Simulation summary

As measured, Pb4(BO3)2(SO4) (P21/c) has a band gap of 4.03 eV (monoclinic). With B3LYP, we obtain for Pb4(BO3)2(SO4) in P21/c a calculated band gap of 4.61 eV. Measurements on Ba2GaSe4 (P21/c) find a band gap of 1.63 eV (UV/vis/NIR diffuse reflectance). With HSE06, we obtain for Ba₂GaSe₄ in #14 (using the r2SCAN-rVV10 relaxed structure) a calculated band gap of 1.91 eV. With r2SCANh, we obtain for Tl₄Ta₂S₁₁ in #2 a calculated band gap of 2.27 eV. Calculations on K₂SiO₃ in #14 with HSEsol yield a calculated band gap of 5.60 eV. When SnP2S6 (R3) is measured, the band gap is 2.3 eV (layered rhombohedral R3, single crystal, UV-Vis-NIR transmission). With HSE06, corrected for spin-orbit coupling, we obtain for SnP2S6 in R3 a calculated band gap of 2.27 eV. Experiment gives CdTe (F-43m) a band gap of 1.44 eV (298 K). With DD-RSH-CAM with spin-orbit coupling, we obtain for zinc blende CdTe in #216 (using the r2SCAN-rVV10 relaxed structure) a calculated band gap of 1.67 eV. In the lab, CsSmGeSe4 (P212121) shows a band gap of 2.2 eV (orthorhombic). With rVV10, we obtain for CsSmGeSe₄ in #19 (remark: 4f levels left out) a calculated band gap of 1.42 eV. When Y3Al5O12 (Ia-3d) is measured, the optical gap is 6.2 eV (garnet, approximate, ultraviolet absorption). With PBEsol with its own U and V, we obtain for yttrium aluminum garnet (Y₃Al₅O₁₂) (r2SCAN-optimized structure) a calculated band gap of 5.13 eV. Calculations on Rb₂CuVS₄ in #70 (using the r2SCAN-rVV10 relaxed structure) with B3LYP yield a calculated band gap of 2.69 eV. In the lab, Fe2Mo3O8 (P63mc) shows a band gap of 1.0 eV (polar hexagonal A2Mo3O8 (kamiokite type), single crystal, optical transmittance). With r2SCAN0, we obtain for kamiokite (Fe₂Mo₃O₈) a calculated band gap of 2.95 eV. Experimentally, RbBr (Fm-3m) has a band gap of 7.2 eV (rock salt, mostly low-temperature values). With r2SCANh, we obtain for rock salt RbBr in #225 (using the r2SCAN-rVV10 relaxed structure) a calculated band gap of 5.60 eV. Experiment gives As (grey amorphous) a band gap of 1.2 eV (300 K). With HSEsol, we obtain for α-As (remark: it relaxed far from the starting structure) a calculated band gap of 0.70 eV. In experiments on LiGaSe2 (Pna21), the band gap is 3.65 eV (single crystal, 298 K). Calculations on LiGaSe₂ in #33 with r2SCANh yield a calculated band gap of 3.33 eV. When Li2CdGeS4 (Pmn21) is measured, the band gap is 3.1 eV. With vdW-DF2, we obtain for wurtz-stannite Li₂CdGeS₄ a calculated band gap of 1.84 eV. In experiments on CdSiAs2 (I-42d), the band gap is 1.6 eV. Calculations on chalcopyrite CdSiAs2 in I-42d with OFR2 yield a calculated band gap of 0.88 eV. With HSEsol, we obtain for LiYbW2O8 in P2/c a calculated band gap of 4.57 eV. Experiment gives CdSc2S4 (Fd-3m) an optical gap of 2.3 eV (spinel, optical absorption). With QSGW, we obtain for CdSc₂S₄ thiospinel (r2SCAN-optimized structure) a calculated band gap of 2.87 eV. With r2SCAN, we obtain for Cs₂CrO₄ in #62 a calculated band gap of 3.49 eV. In experiments on Sr2Si5N8 (Pmn21), the optical gap is 4.4 eV (approximate, reflection spectrum). With G0W0@r2SCAN, we obtain for Sr2Si5N8 in Pmn21 (on the r2SCAN structure) a calculated band gap of 5.09 eV. Calculations on RuIn3 in P42/mnm (on the r2SCAN structure) with PBE0 yield a calculated band gap of 1.15 eV. With PBE+U, we obtain for rock salt CrN a calculated band gap of 0.57 eV. In experiments on SrB6 (Pm-3m), the band gap is 1.0 eV (cubic hexaboride (CaB6 type), 20 K, ARPES). Calculations on SrB₆ in #221 (r2SCAN-optimized structure) with HSE06 yield a calculated band gap of 0.42 eV. Measurements on NbS2Cl2 (C2/m) find a band gap of 1.89 eV (single crystal, 298 K, indirect, optical absorption). Calculations on NbS₂Cl₂ in #12 (using the r2SCAN-rVV10 relaxed structure) with DD-RSH-CAM with spin-orbit coupling yield a calculated band gap of 3.05 eV. Calculations on CsNbB₂O₆ in #31 with PBE yield a calculated band gap of 3.49 eV.